Calculated properties

DFT (r2SCAN) gives hexagonal CoRu2 [P63/mmc] (remark: doubtful; without LO-TO splitting) a highest Γ-point phonon frequency of 295 cm^-1.
SOGGA gives tetragonal Au2CuZn [P4/mmm] a formation energy per atom of -0.15 eV/atom.
CAM-B3LYP gives tetragonal AlLiSe2 [I-42d] (cell parameters taken from LiAlS2) a calculated energy gap of 6.36 eV. In the lab, unstrained AlLiSe2 (Pna21) shows a band gap of 3.6 eV (powder, optical band gap).
DFT-PBEsol predicts that monoclinic MgPbS4SnZn [P2/m] (under uniaxial strain of +2.4% in the [010] direction) has an average volume per atom of 20.8 A^3/atom.
N12 gives vacancy-ordered double perovskite Cs2HfBr6 [Fm-3m] (remark: without LO-TO splitting) a highest Γ-point phonon frequency of 198 cm^-1.
DFT-PBEsol predicts that orthorhombic La2O5Se [Aem2] has a wavenumber of the lowest-lying optical phonon at the Brillouin zone centre (negative if imaginary) of -57.50 cm^-1, a ⟨ε∞⟩ of 4.077 and a n∞ (orientational average) of 2.019.
DFT (LDA) predicts that tetragonal Al2SSn [I-42d] has a Hill shear modulus of 28.55 GPa, a Hill Young's modulus EH of 73.63 GPa, an elastic modulus C11 of 80.13 GPa, an elastic modulus C12 of 49.92 GPa and an elastic modulus C13 of 44.15 GPa.
HISS gives zircon DyO4V a maximum spin magnetic moment on a single atom of 4.936 μB. Experiment gives it an ordered moment of 9 μB (for Dy, 1.85 K).